DFT results

At the r2SCAN level, Cs2PoF7 (space group C2/c) shows a main component V_zz of the EFG tensor at Cs of -5.03 ×10²¹ V/m², an EFG asymmetry (Cs) of 0.96, an abs(C_Q) for Cs of 0.417 MHz, a highest NQR transition frequency for Cs of 0.080 MHz, a main component V_zz of the EFG tensor at Po of 14.1 ×10²¹ V/m² and an EFG asymmetry (Po) of 0.47.

According to r2SCAN, ordered ZnGa2.25Al2.75 (space group Cmmm) has a number of 3p electrons per aluminum atom in filled states of 2.0 and an occupied Al 3p band center relative to the Fermi level of -4.62 eV.

According to r2SCAN, La2AuGa10 (space group I4/mmm) has a mean Bader basin volume V_Bader of La of 23.4 Å3, a mean Bader basin volume V_Bader of Au of 23.1 Å3 and a mean Bader basin volume V_Bader of Ga of 19.0 Å3.

According to HSE06, Na3Bi2NpTe6 (space group C2/m) has a calculated energy gap of 2.23 eV.

According to r2SCAN, Zr12AgAl3 (space group P4/mmm) has an imaginary part of the dielectric constant due to interband transitions at 0.5 eV of 73, an imaginary part of the dielectric constant due to interband transitions at 0.75 eV of 67, an imaginary part of the dielectric constant due to interband transitions at 1 eV of 53, an imaginary part of the dielectric constant due to interband transitions at 1.25 eV of 41, an imaginary part of the dielectric constant due to interband transitions at 1.5 eV of 33 and an imaginary part of the dielectric constant due to interband transitions at 2 eV of 21.

At the r2SCAN+rVV10 level, recoil-free γ-ray resonance absorption by iridium-193 in CaIr4Bi12 (space group Im-3) shows an isomer shift (IS) at the Ir site relative to Ir metal of -0.67 mm/s.

According to r2SCAN, Y2ZrRhPt2Zn3 (space group Amm2) has a volume-normalized absorption cross section of a small nanosphere in water (400–700 nm) of 18 μm²/μm³ and a volume-normalized absorption cross section of a small nanosphere in water (700–1350 nm) of 5.7 μm²/μm³.

At the r2SCAN level, NbMnSi (space group P-62m) shows a volume per atom of 14.4 A^3/atom. As measured, it has a volume of 14.07 Å³/atom (diffraction).